PBEsol predicts that MgMnO2 (space group P3m1) (remark: not the ground state; without LO-TO splitting) has a highest optical phonon frequency at Γ of 501 cm-1.

LDA gives InGaSe2 (space group P-3m1) (remark: without LO-TO splitting) a highest optical phonon frequency at Γ of 276 cm-1.

PBEsol gives NiCO3 (nickel carbonate) (space group R-3c) (remark: without LO-TO splitting) a highest optical phonon frequency at Γ of 1431 cm-1.

PET-OMAD-S (machine-learned potential) predicts that cubic diamond (carbon) (remark: without LO-TO splitting) has a highest optical phonon frequency at Γ of 1271 cm-1. Experimentally, it has a highest zone-centre phonon of 1332 cm⁻¹ (diamond, single crystal, T2g, Raman).

SevenNet-l3i5 (machine-learned potential) predicts that Mg2CdZnO4 (space group R3m) (remark: without LO-TO splitting) has a highest optical phonon frequency at Γ of 572 cm-1.

PBEsol predicts that HfSiSe (hafnium silicon selenide) (space group P4/nmm) (-2% biaxial strain parallel to (001)) (remark: without LO-TO splitting) has a highest optical phonon frequency at Γ of 357 cm-1.

PBEsol gives BaSrHfSnO6 (space group P42/mmc) (remark: without LO-TO splitting) a highest optical phonon frequency at Γ of 815 cm-1.

r2SCAN gives InGaP2 (space group P3m1) (-3% biaxial strain in the (0001) plane) (remark: without LO-TO splitting) a highest optical phonon frequency at Γ of 386 cm-1. In experiments on unstrained InGaP2 (alloy, F-43m), the highest zone-centre phonon is 372 cm⁻¹ (infrared transmission).

PBEsol predicts that wurtzite cadmium telluride (space group P63mc) (-0.5% biaxial strain parallel to (0001)) (remark: without LO-TO splitting) has a highest optical phonon frequency at Γ of 145 cm-1. In experiments on unstrained CdTe (F-43m), the highest zone-centre phonon is 141 cm⁻¹ (Raman scattering).

PET-OMAD-S (machine-learned potential) gives ScInN2 (space group R-3m) (remark: without LO-TO splitting) a highest optical phonon frequency at Γ of 569 cm-1.

PBE gives a nanosheet of TaSe2 (tantalum diselenide) (remark: without LO-TO splitting) a highest optical phonon frequency at Γ of 252 cm-1.

PET-OMat-S (machine-learned potential) predicts that HfSnPt2S8 (space group C2/m) (remark: without LO-TO splitting) has a highest optical phonon frequency at Γ of 333 cm-1.

PET-OMat-S (machine-learned potential) gives Mg2ZnSTe2 (space group P3m1) (remark: without LO-TO splitting) a highest optical phonon frequency at Γ of 355 cm-1.

PET-OMat-S (machine-learned potential) gives LiH2OCl (space group Cmcm) (+1.5% equibiaxial strain in (100), other strain components zero) (remark: without LO-TO splitting) a highest optical phonon frequency at Γ of 3407 cm-1.

r2SCAN gives GeSi2 (space group Imma) (remark: without LO-TO splitting) a highest optical phonon frequency at Γ of 504 cm-1.

PET-OMat-S (machine-learned potential) gives In2GaAs3 (space group Imm2) (remark: without LO-TO splitting) a highest optical phonon frequency at Γ of 233 cm-1.